formula  symmetry  case  experimental value  method  remark  result
tetragonal CdSnS<sub>2</sub>  P4mm  under 2 GPa  -  revTPSS  -  mean Fermi velocity 4.246 10⁵ m/s
beta-PtTi  -  -  -  DFT (PBEsol)  -  mean Fermi velocity 3.944 10⁵ m/s
rhombohedral NiAgAl<sub>2</sub>  R3m  -  -  DFT (r2SCAN)  -  mean Fermi velocity 5.963 10⁵ m/s
PtCoO<sub>2</sub> delafossite  -  uniaxial strain ε = -4.5% along [11-20]  -  DFT (PBEsol)  doubtful: two programs disagree under PBEsol  mean Fermi velocity 5.135 10⁵ m/s
PdIr  R-3m  +2.4% biaxial strain in the (0001) plane  -  DFT (r2SCAN)  -  mean Fermi velocity 4.152 10⁵ m/s; energy relative to the unstrained cell 26.04 meV/atom; mean in-plane stress, positive in tension 11.28 GPa
wüstite (iron(II) oxide)  -  biaxial ε<sub>∥</sub> = -1%, (001) plane  FeO (Fm-3m): ordered moment = 4.03 μB (for Fe, for the composition Fe₀.₉₉O, at 8 K, by neutron diffraction, on a powder)  DFT (PBEsol)  -  mean Fermi velocity 3.128 10⁵ m/s; spin polarisation near the Fermi level -86.51 %; largest spin moment on one atom 3.599 μB; energy relative to the unstrained cell 2.076 meV/atom; mean in-plane stress, positive in tension -3.324 GPa
rhombohedral AuGaTe<sub>2</sub>  R3m  -  -  DFT (PBE)  doubtful  mean Fermi velocity 4.359 10⁵ m/s
hexagonal Li<sub>2</sub>Pt  P6/mmm  -  -  DFT (PBEsol)  -  mean Fermi velocity 8.089 10⁵ m/s; shear modulus (Hill average) 32.81 GPa; Young's modulus (Hill average) 85.65 GPa; elastic constant C11 103.8 GPa; elastic constant C12 36.68 GPa; elastic constant C13 42.71 GPa
fcc calcium  Fm-3m  -  -  DFT (PBEsol)  -  mean Fermi velocity 3.647 10⁵ m/s; energy relative to the I4/mmm structure -14.57 meV/atom
tetragonal LiAsSe<sub>2</sub>  P4/mmm  -  -  DFT (PBEsol)  -  mean Fermi velocity 3.487 10⁵ m/s; energy relative to the Cc structure 71.03 meV/atom
full-Heusler FeCo<sub>2</sub>In  -  -  -  DFT (PBEsol)  -  mean Fermi velocity 5.556 10⁵ m/s; largest spin moment on one atom 2.776 μB
hexagonal zirconium nitride (ZrN)  P6<sub>3</sub>/mmc  -  -  DFT (PBE)  doubtful  mean Fermi velocity 5.681 10⁵ m/s
Ag2CoAl  P4/mmm  at 6 GPa  -  DFT (r2SCAN)  -  mean Fermi velocity 3.388 10⁵ m/s
cubic Ti<sub>3</sub>Sn  Pm-3m  -  -  DFT (r2SCAN)  doubtful  mean Fermi velocity 1.918 10⁵ m/s
LuIn3  Pm-3m  -  -  DFT (PBEsol)  doubtful  mean Fermi velocity 7.258 10⁵ m/s
cubic HgZn<sub>2</sub>Sn  F-43m  under 4 GPa  -  WC  -  mean Fermi velocity 11.77 10⁵ m/s
rhombohedral TlAlNP  R3m  under 3 GPa  -  DFT (PBE)  doubtful  mean Fermi velocity 7.808 10⁵ m/s
tetragonal CsCeO<sub>2</sub>  P4/mmm  uniaxial strain ε = +1% along [001]  -  DFT (PBE)  -  mean Fermi velocity 0.948 10⁵ m/s; largest spin moment on one atom 0.455 μB; energy relative to the unstrained cell 0.081 meV/atom; uniaxial stress, positive in tension 0.280 GPa
trigonal TiSTe  P3m1  -  -  PBE+rVV10L  -  mean Fermi velocity 2.968 10⁵ m/s
LaIn3  Pm-3m  -  -  SCAN  doubtful  mean Fermi velocity 6.308 10⁵ m/s
simple cubic antimony  -  -  -  revPBE+D3  -  mean Fermi velocity 15.60 10⁵ m/s
orthorhombic barium monogermanide (BaGe)  Cmcm  -  -  AM05  doubtful  mean Fermi velocity 3.526 10⁵ m/s
CsSi  Cmcm  -  -  DFT (PBEsol)  doubtful  mean Fermi velocity 2.995 10⁵ m/s
rhombohedral V<sub>2</sub>CSi  R-3m  -  -  rSCAN  -  mean Fermi velocity 2.897 10⁵ m/s
γ-TiCu  P4/nmm  -  -  DFT (r2SCAN)  doubtful  mean Fermi velocity 3.899 10⁵ m/s
PdCd3  Pm-3m  -  -  DFT (PBE)  -  mean Fermi velocity 11.40 10⁵ m/s; shear modulus (Hill average) 23.29 GPa; Young's modulus (Hill average) 63.76 GPa; elastic constant C11 96.38 GPa; elastic constant C12 73.54 GPa; elastic constant C44 37.38 GPa
CoAg2Cu  P-6m2  -  -  DFT (PBE)  -  mean Fermi velocity 4.517 10⁵ m/s; spin polarisation near the Fermi level -54.12 %; largest spin moment on one atom 1.815 μB
cubic AgCuAuSn  F-43m  -  -  LDA (VWN)  -  mean Fermi velocity 10.80 10⁵ m/s
CeS  Fm-3m  on the lattice of LaS  -  DFT (r2SCAN)  -  mean Fermi velocity 3.938 10⁵ m/s; shear modulus (Hill average) 39.61 GPa; Young's modulus (Hill average) 98.48 GPa; elastic constant C11 163.8 GPa; elastic constant C12 13.96 GPa; elastic constant C44 25.09 GPa
cubic Pd<sub>2</sub>AgCu  Fm-3m  -  -  DFT (LDA)  -  mean Fermi velocity 3.139 10⁵ m/s
rock-salt silver fluoride  -  -  -  PW91+SOC  -  mean Fermi velocity 2.094 10⁵ m/s
L11 CuPt  -  lattice parameters set to NiPt values  -  DFT (PBEsol)  -  mean Fermi velocity 7.635 10⁵ m/s